We ran PBEsol on AuCuSe in Cmcm and found that its ΔHf is 0.0 eV per atom.

When SnPb₄S₃Se₂ in I4/mmm, no. 139 is calculated with r²SCAN, the ΔHf is -0.6 eV per atom.

We ran SOGGA on LaRu₁₂ in I4/mmm, no. 139 (remark: doubtful: it includes the strain energy of another functional's geometry) and found that its ΔHf is 0.3 eV per atom.

We ran HSE06 on Hf₄FeZn₃ in P4/mmm, no. 123 (magnetic ordering: ferromagnetic) (remark: doubtful: it includes the strain energy of another functional's geometry) and found that its ΔHf is -0.1 eV per atom.

When Ca₁₀N₄SeS₃ in P1, no. 1 is calculated with r²SCAN, the ΔHf is -1.5 eV per atom.

When CaAu₄Sb₂ in R3̄m, no. 166 is calculated with PET-MAD-S 1.6 (machine-learned potential), the ΔHf is -0.3 eV per atom.

When HfVCr₂N₂ in Amm2, no. 38 is calculated with LDA (remark: doubtful: it includes the strain energy of another functional's geometry), the ΔHf is -1.1 eV per atom.

When Mg₃HgZn₂S₆ in Cm, no. 8 is calculated with HSE06 (remark: doubtful: it includes the strain energy of another functional's geometry), the ΔHf is -1.1 eV per atom.

When C4H6N6S3 in C2/c is calculated with mBEEF (remark: doubtful: it includes the strain energy of another functional's geometry), the ΔHf is 0.0 eV per atom.

We ran BEEF-vdW on YAgGa in C2/m, no. 12 and found that its ΔHf is -0.5 eV per atom.

When Ga₂AlNAs₂ in P3m1, no. 156 is calculated with PBEsol, the ΔHf is -0.2 eV per atom.

When TaFe₄Zn in F4̄3m, no. 216 is calculated with MACE-MPA-0 (machine-learned potential), the ΔHf is -0.1 eV per atom.

When Zr₆GeBi₂ in P6̄2c, no. 190 is calculated with MACE-MPA-0 (machine-learned potential), the ΔHf is -0.4 eV per atom.

When CsCuZnSe₂ in Cmme, no. 67 is calculated with MACE-MPA-0 (machine-learned potential), the ΔHf is -0.7 eV per atom.

We ran HSE06 on CaTiCl₆ in R3̄m, no. 166 and found that its ΔHf is -2.0 eV per atom.

We ran r2SCAN+D4 on Rb2UO4 in Cmmm (remark: doubtful: it includes the strain energy of another functional's geometry) and found that its ΔHf is -2.8 eV per atom. Experimentally, Rb2UO4 (I4/mmm) has a formation enthalpy of -452 kcal/mol (298 K, solution-reaction calorimetry).

When BaZrO₃ in I4/mcm, no. 140 is calculated with MACE-MPA-0 (machine-learned potential), the ΔHf is -3.4 eV per atom. When BaZrO3 (Pm-3m) is measured, the formation enthalpy is -1780 kJ/mol (298 K, Barin's thermochemical tables).

When Pd₈Ag₃ in C2/m, no. 12 is calculated with SevenNet-0 (machine-learned potential), the ΔHf is 0.0 eV per atom.

When Cu₂HgSiSe₂Te₂ in Ama2, no. 40 is calculated with HSE06 (remark: doubtful: it includes the strain energy of another functional's geometry), the ΔHf is -0.3 eV per atom.

When TaVW2 in Fm-3m is calculated with r²SCAN, the ΔHf is 0.0 eV per atom.

When Pt₅Al₆ in Immm, no. 71 is calculated with MS1 (remark: doubtful: it includes the strain energy of another functional's geometry), the ΔHf is -1.0 eV per atom.

When SrAu₃ in R3̄m, no. 166 is calculated with HSE06, the ΔHf is -0.5 eV per atom.

We ran PBEsol on TiMoRu2 in P4/mmm and found that its ΔHf is -0.3 eV per atom.

When CdHg₂Zn₂Te₅ in R3m, no. 160 is calculated with SevenNet-l3i5 (machine-learned potential), the ΔHf is -0.3 eV per atom.